{"formula": "Ca₂Cl₇Rb₃", "sg": "I4/mmm", "case": "-1% biaxial strain in the (110) plane", "xc": "DFT-PBEsol", "lattice constant a [Å]": 5.309, "lattice constant c [Å]": 26.52, "density [g/cm³]": 2.599, "mean distance to the nearest neighbour [Å]": 2.818, "shortest distance from Rb to its first shell of neighbours [Å]": 3.141, "longest distance from Rb to its first shell of neighbours [Å]": 3.822}
{"formula": "In₂Ni₃S₂", "sg": "R-3m", "case": "-1.5% uniaxial strain along [0001]", "observed": "unstrained In2Ni3S2 (shandite, R-3m): a = 5.37, c = 13.53 Å (300 K, hexagonal setting, X-ray diffraction)", "xc": "DFT-PBE", "lattice constant a [Å]": 5.455, "lattice constant c [Å]": 13.44, "density [g/cm³]": 6.759, "mean distance to the nearest neighbour [Å]": 2.327, "shortest distance from S to its first shell of neighbours [Å]": 2.165, "longest distance from S to its first shell of neighbours [Å]": 2.165}
{"formula": "Li₂NbO₆Ta", "sg": "R3", "case": "at 7.5 GPa", "xc": "DFT-PBE", "lattice constant a [Å]": 5.160, "lattice constant c [Å]": 13.81, "density [g/cm³]": 6.002, "mean distance to the nearest neighbour [Å]": 1.931, "shortest distance from Nb to its first shell of neighbours [Å]": 1.891, "longest distance from Nb to its first shell of neighbours [Å]": 2.117}
{"formula": "Mg₂O₅Zn₃", "sg": "Imm2", "xc": "DFT-PBE", "lattice constant a [Å]": 3.277, "lattice constant b [Å]": 16.35, "lattice constant c [Å]": 4.576, "density [g/cm³]": 4.399, "mean distance to the nearest neighbour [Å]": 1.991}